formula & space group & system & functional & remark & result & experimental value \\
\hline
Na$_{3}$NbO$_{4}$ & Pmn2$_{1}$, no. 31 & - & r2SCAN+U & - & atomic volume 15.7 Å3/atom & Na3NbO4 (C2/m): volume 12.25 Å³/atom (300 K, diffraction) \\
CuCo$_{4}$S$_{8}$ & F-43m, no. 216 & - & r²SCAN & - & mass per unit volume 4.49 g/cm^3; signed distance to the hull of all other phases (positive above) 64 meV atom⁻¹; energy of cohesion 4.00 eV per atom; N(E$_{F}$) 0.66 per eV per atom & - \\
Ca2ZnGa3 & Cm & - & r²SCAN & - & mass per unit volume 4.73 g/cm^3; signed distance to the hull of all other phases (positive above) -1 meV atom⁻¹; energy of cohesion 2.91 eV per atom; N(E$_{F}$) 0.31 per eV per atom & - \\
Si(CN2)2 & Pn-3m & - & r²SCAN & - & maximum zone-center phonon frequency without the nonanalytic correction 2459 cm-1 & - \\
KYO2 & R-3m & (0001) surface & r²SCAN & - & surface energy per unit area 0.78 J/m^2 & - \\
CaCd$_{7}$Te$_{8}$ & F-43m, no. 216 & - & DD-RSH-CAM with spin-orbit coupling & - & calculated electronic band gap 1.86 eV & - \\
SrZnO$_{2}$ & Pnma, no. 62 & - & r²SCAN & - & lattice thermal conductivity κ$_{a}$ at 300 K from r2SCAN BTE calculations 5.28 W/m-K; κ$_{L}$ along b at 300 K (r2SCAN, phonon BTE) 6.50 W/m-K; c-axis phonon thermal conductivity κ$_{ph}$ at T = 300 K (Boltzmann transport equation, r²SCAN meta-GGA) 3.90 W/m-K; phonon mean free path at which the normalized cumulative κ$_{L}$ reaches 0.5 (BTE with r2SCAN, T = 300 K) 24.6 nm; isotope-pure κ$_{ph}$ at T = 300 K, averaged over directions (BTE, r2SCAN) 5.28 W/m-K; r2SCAN BTE 4ph share of heat-carrying phonon scattering at T = 300 K 5.6 % & - \\
Ba$_{2}$CuGa & R3m, no. 160 & - & LDA & - & mass per unit volume 4.93 g/cm^3; signed distance to the hull of all other phases (positive above) 11 meV atom⁻¹; N(E$_{F}$) 0.79 per eV per atom & - \\
Tc$_{8}$Co & I4/mmm, no. 139 & (100) face & r²SCAN & perhaps lowered by a distortion & surface energy per unit area 2.32 J/m^2 & - \\
CaCu5-type YCu$_{5}$ & P6/mmm, no. 191 & - & r2SCAN+rVV10 & - & mass per unit volume 7.84 g/cm^3; signed distance to the hull of all other phases (positive above) -32 meV atom⁻¹; energy of cohesion 4.35 eV per atom; N(E$_{F}$) 0.47 per eV per atom & - \\
MgV3O7 & Pnma & - & Boltzmann equation in the hybrid HSE06 & without scattering by spins & mean phonon thermal conductivity at 300 K from Boltzmann transport with the HSE06 hybrid functional 2.61 W/m-K & - \\
ZrVO$_{3}$ & R3c, no. 161 & - & r2SCAN+U & - & heat of formation -3.12 eV per atom & - \\
Hg$_{2}$CdTe$_{3}$ & Cc, no. 9 & temperature: 300 & PBEsol & - & τ$_{4ph}$⁻¹/τ$_{tot}$⁻¹ of heat-carrying modes (300 K, BTE, PBEsol) 42.3 %; phonon mean free path at 50% cumulative lattice thermal conductivity at 300 K (BTE, PBEsol) 94.0 nm & - \\
monoclinic GdNbO$_{4}$ & - & - & Boltzmann equation in r2SCAN & - & relative coherence contribution to the lattice thermal conductivity at 300 K (r2SCAN) 8.30 %; mean relative phonon linewidth at 300 K (r2SCAN) 2.4 % & - \\
CdMg2O6W & P21 & - & r²SCAN & - & calculated electronic band gap 3.37 eV & - \\
Cu2MgSnSe4 & I-42m & - & Meep, on r2SCAN with the gap of HSE06 & - & wire-grid PER at 248 nm 41.9 dB; transmittance of the wire-grid polariser at a wavelength of 248 nm 43 % & - \\